First-principles data

formula & space group & system & method & result \\
\hline
Nb$_3$Co$_2$Si & Fd$\bar{3}$m, no. 227 & - & r²SCAN & maximum local magnetic moment 1.22 μB; magnetization 0.32 T; magnitude of the spin polarization at the Fermi level 23 %; min(E$_{non}$-FM) − E$_{FM}$ 10.2 meV per magnetic atom \\
Ca$_3$SnO & P6$_3$/mmc, no. 194 & elements: metals & r²SCAN & ΔE for the lowest-energy site swap of two unlike atoms 6.47 eV \\
YV$_{31}$C$_{31}$H & C2/m, no. 12 & - & r²SCAN & net spin moment 0.0 Bohr magnetons per atom \\
Hg$_2$Ta$_2$O$_7$ & Fd$\bar{3}$m, no. 227 & - & r²SCAN & cell volume per atom 13 A^3/atom \\
CaLuAlO4 & Pnma & - & an estimate of Ce³⁺'s light (r²SCAN+U ΔSCF and a learned potential's force constants, scaled to measurement) & estimated Ce³⁺ 5d→4f emission energy 2.86 eV \\
Bi$_4$Hf$_3$S$_{12}$ & C2/m, no. 12 & - & HSE06+D3 & cell volume per atom 24 A^3/atom \\
ScOI & C2/m & - & HSE06 & formation energy -2.7 eV/atom \\
Ca$_3$MgHfSi$_3$O$_{12}$ & Ia$\bar{3}$, no. 206 & - & an estimate of Ce³⁺'s light (PBEsol ΔSCF and a learned potential's force constants) & estimated Ce³⁺ Stokes shift 0.27 eV; estimated PL linewidth of each Ce(III) doublet component at room temperature 221 meV \\
Cd$_2$BeSe$_3$ & Cmc2$_1$, no. 36 & - & r²SCAN+rVV10 & crystallographic density D$_x$ 5.45 g/cm3; signed distance to the hull of all other phases (positive above) 14 meV/atom; cohesive energy per atom 3.23 eV/atom \\
zircon-type TaBO$_4$ & - & start: r²SCAN & GW (G0W0@r²SCAN) & computed band gap 5.6 eV \\
InAlSeS & C2/c, no. 15 & - & r²SCAN & formation energy -0.9 eV/atom \\
Y$_3$BiS$_6$ & P2$_1$/m, no. 11 & - & the study of doping limits (r²SCAN, against HSE06's band edges) & E$_{CBM}$ − E$_{pin}$ for n-type doping 0.75 eV; lowest Fermi level attainable by p-type doping, referenced to the VBM 0.57 eV; larger of the n-type and p-type doping limits 0.75 eV \\